With r²SCAN, we obtain for antifluorite Mg2Ge [Fm-3m] a Poisson's ratio (Hill average) of 0.157, a longitudinal speed of sound in a polycrystal of 6.249 km/s, a transverse speed of sound in a polycrystal of 3.987 km/s and an elastic Debye temperature of 469.1 K. In the lab, it shows a Debye temperature of 488 K.
Calculations on NiPtGe [Pm] (+1% uniaxial strain along [001]) with SevenNet-0 (machine-learned potential) yield an energy relative to the unstrained cell of 0.181 meV/atom and a uniaxial stress, positive in tension of 0.379 GPa.
With PBE, we obtain for Ga3Al5 [C2/m] (remark: doubtful) a density of states at the Fermi level of 0.413 states/eV per atom.
With PBEsol, we obtain for SnCa2Sb [Amm2] a density of states within about 0.2 eV of the Fermi level of 0.563 states/eV per atom and a mean Fermi velocity of 4.813 10⁵ m/s.
Calculations on Zn2MgO3 [Imm2] with revTPSS yield a computed band gap of 1.41 eV. Experiment gives Zn2MgO3 (alloy, P63mc) a band gap of 3.99 eV (film, optical transmission).
With LAK, we obtain for Ir3Te5Se [Cm] (-0.8% biaxial strain in the (010) plane) a density of states within about 0.2 eV of the Fermi level of 0.184 states/eV per atom, an energy relative to the unstrained cell of 1.838 meV/atom and a mean in-plane stress, positive in tension of -1.489 GPa.
With SevenNet-l3i5 (machine-learned potential), we obtain for Zn2SnCdO4 [C2/m] a lowest optical phonon at the zone centre (negative if imaginary) of -155.1 cm⁻¹.
With PET-OMAD-S (machine-learned potential), we obtain for omega-Ti (+0.5% uniaxial strain along [11-20]) a volume of 16.5 Å³/atom. Experimentally, unstrained Ti (P63/mmc) has a volume of 17.64 Å³/atom (diffraction).
Calculations on ScBN2 [P3m1] with PBEsol yield a mean electron mass of 1.83 m_e.
With optB86b-vdW, we obtain for Al4NbTi [P2] a density of states within about 0.4 eV of the Fermi level of 0.843 states/eV per atom.
With LAK, we obtain for Zn3CdS4 [P3m1] a computed smallest direct gap of 2.452 eV. Experimentally, Cd0.25Zn0.75S (alloy, P63mc) has a band gap of 3.2 eV (film, optical absorption).
With HSE06, we obtain for CaSrH4 [Pmn2_1] a computed band gap of 3.90 eV.
With r²SCAN, we obtain for fluorite-type PtGa2 [Fm-3m] a density of states within about 0.2 eV of the Fermi level of 0.356 states/eV per atom and a mean Fermi velocity of 11.31 10⁵ m/s.
Calculations on CsS2O6 [R-3m] with PBE yield an elastic Debye temperature of 518.1 K.
With r²SCAN, we obtain for V2Ti3N5 [R-3m] (at 10 GPa) a lattice constant a of 2.935 Å, a lattice constant c of 35.76 Å, a density of 5.891 g/cm³, a mean distance to the nearest neighbour of 2.066 Å, a shortest distance from N to its first shell of neighbours of 2.054 Å and a longest distance from N to its first shell of neighbours of 2.097 Å.
With PBEsol, we obtain for AlInSc2N4 [P2/m] a mean electron mass of 0.50 m_e.
With r²SCAN, we obtain for a two-dimensional crystal of CdSeMoO6 a mean electron mass of 2.15 m_e.
With revPBE, we obtain for Na2Cl3 [R-3c] a density of states within about 0.2 eV of the Fermi level of 0.761 states/eV per atom.
With PBEsol, we obtain for SbInNi2O6 [R3] (+3% biaxial strain in the (0001) plane) a lattice constant a of 5.360 Å, a lattice constant c of 13.51 Å, a density of 6.666 g/cm³, a mean distance to the nearest neighbour of 2.049 Å, a shortest distance from In to its first shell of neighbours of 2.133 Å and a longest distance from In to its first shell of neighbours of 2.294 Å. Measurements on unstrained SbInNi2O6 (ordered corundum derivative (Ni3TeO6 type), R3) find a = 5.216, c = 14.014 Å (powder, hexagonal setting, quoted from earlier experiment).
With rVV10, we obtain for GeS [Fm-3m] an energy of formation of -0.39 eV/atom. In experiments on GeS (orthorhombic, Pnma), the formation enthalpy is -69 kJ/mol.
With WC, we obtain for PbHfLaKO6 [F-43m] a computed band gap of 2.59 eV.
With LDA, we obtain for 3R graphite (C) (started as R-3m (form 2)) a volume of 8.5 Å³/atom. When it is measured, the volume is 8.74 Å³/atom (diffraction).
Calculations on AlAgAs2P2 [C2] with PBEsol (remark: doubtful) yield a static permittivity of 18.2.
With WC, we obtain for AlGa3N4 [Amm2] a computed band gap of 2.18 eV. Experimentally, Al0.25Ga0.75N (alloy) has an optical gap of 4.2 eV (film, nanostructure, 10 K, approximate absorption edge, waveguide layer in GaN quantum dot heterostructure, photoluminescence excitation).
With optB88-vdW, we obtain for NbZrSrKO6 [F-43m] a volume of 13.7 Å³/atom.
With LDA (VWN), we obtain for PbSnI4 [R-3m] a computed band gap of 1.78 eV.
With PBEsol, we obtain for Sr2RuNbO6 [C2/m] (-2% uniaxial strain along [010]) a longest distance from Nb to its first shell of neighbours of 1.982 Å and a mean transverse strain of 0.626 %.
Calculations on NiCuIn3 [P3m1] (-1.5% uniaxial strain along [1-100], other dimensions held) with LDA yield a density of states within about 0.2 eV of the Fermi level of 0.230 states/eV per atom.
With r²SCAN+rVV10, we obtain for Ru2LaKO6 [Amm2] a volume of 12.1 Å³/atom.
With HSE06@PBE, we obtain for Cd2BaP2 [P-3m1] (-2.4% biaxial strain in the (0001) plane) a computed band gap of 1.39 eV. Experiment gives unstrained Cd2BaP2 (P-3m1) a band gap of 1.51 eV (extrapolated with Varshni's formula, for 0 K, by photoluminescence).
Calculations on Fe3AlO6 [R3] with r²SCAN+rVV10 yield a largest spin moment on one atom of 4.016 μB.
Calculations on PbCdSSe [R3m] (at 1 GPa) with PET-OMat-S (machine-learned potential) yield a lowest optical phonon at the zone centre (negative if imaginary) of 60.47 cm⁻¹.